First-principles data

Li1 Os1 Sn1 Ta1 in F-43m was studied in r²SCAN, where its mass density equals 13.07 g/cm3, its mean NN distance equals 2.737 Å, its lattice parameter a equals 6.321 Å and its Sn-site bond length averaged over the 8 nearest neighbours equals 2.737 Å.
Within r²SCAN, Ga5NP4 in R3m is found to have a mass density of 4.382 g/cm3, a mean NN distance of 2.234 Å, a lattice parameter a of 3.739 Å, a unit-cell parameter c of 45.70 Å and a Ga-site bond distance averaged over the first neighbor shell of 2.285 Å.
Within r²SCAN, Al2 Ge2 O7 in C2/m is found to have a mass density of 4.401 g/cm3, a mean NN distance of 1.768 Å, a lattice parameter a of 5.970 Å, a b-axis lattice constant of 8.292 Å, a unit-cell parameter c of 4.853 Å and a conventional unit cell angle β of 102.2 °.
Within r²SCAN, Al1 B6 Zr2 in R-3m is found to have a mass density of 5.163 g/cm3, a mean NN distance of 2.010 Å, a lattice parameter a of 5.363 Å, a unit-cell parameter c of 10.62 Å, an average distance from Zr to its 12 nearest neighbors of 2.519 Å and an average distance from Al to its 12 nearest neighbors of 2.512 Å.
Within GGA-PBEsol, La1 Na1 Se2 in R-3m is found to have a mass density of 4.797 g/cm3, a mean NN distance of 3.005 Å, a lattice parameter a of 4.329 Å, a unit-cell parameter c of 20.47 Å and a La-site bond length averaged over the 6 nearest neighbours of 2.983 Å. In the lab, La1 Na1 Se2 (R-3m) shows a = 4.35, c = 20.808 Å (powder X-ray diffraction).
Within GGA-PBEsol, C1 Ge5 Sn2 in R3m is found to have a mass density of 5.925 g/cm3, a mean NN distance of 2.342 Å, a lattice parameter a of 3.514 Å, a unit-cell parameter c of 48.16 Å and a C-site bond length averaged over the 4 nearest neighbours of 2.147 Å.
Ba1 Li2 Na2 P2 in R-3m was studied in GGA-PBEsol, where its mass density equals 2.810 g/cm3, its mean NN distance equals 2.797 Å, its lattice parameter a equals 4.497 Å, its unit-cell parameter c equals 26.23 Å and its Ba-site bond length averaged over the 14 nearest neighbours equals 3.428 Å.
Within r²SCAN, Cs2PdTe2 in Immm is found to have a mass density of 5.327 g/cm3, a mean NN distance of 3.146 Å, a lattice parameter a of 4.094 Å, a b-axis lattice constant of 8.440 Å, a unit-cell parameter c of 11.32 Å and a Te-site bond length averaged over the 2 nearest neighbours of 2.677 Å.